Calculated properties

SiGe in I-4m2 was studied in PET-MAD-S 1.6 (machine-learned potential), where its C44 equals 58.80 GPa, its Poisson's ratio (Hill) equals 0.243, its Vickers hardness (empirical model) equals 7.174 GPa, its polycrystalline longitudinal sound velocity equals 5.991 km/s, its transverse sound velocity v_t of the polycrystalline aggregate equals 3.489 km/s and its Debye temperature derived from elastic moduli equals 414.9 K.
Within r²SCAN, face-centered cubic Au is found to have a C44 of 26.04 GPa, a Poisson's ratio (Hill) of 0.443, a polycrystalline longitudinal sound velocity of 3.103 km/s, a transverse sound velocity v_t of the polycrystalline aggregate of 0.993 km/s and a Debye temperature derived from elastic moduli of 129.4 K. In the lab, it shows a C44 of 42 GPa (cubic, single crystal, 296.5 K), a Poisson's ratio of 0.42, a longitudinal speed of sound of 3.24 km/s (polycrystal, 295 K), a transverse speed of sound of 1200 m/s (293 K, hard-drawn) and a Debye temperature of 165 K (fcc).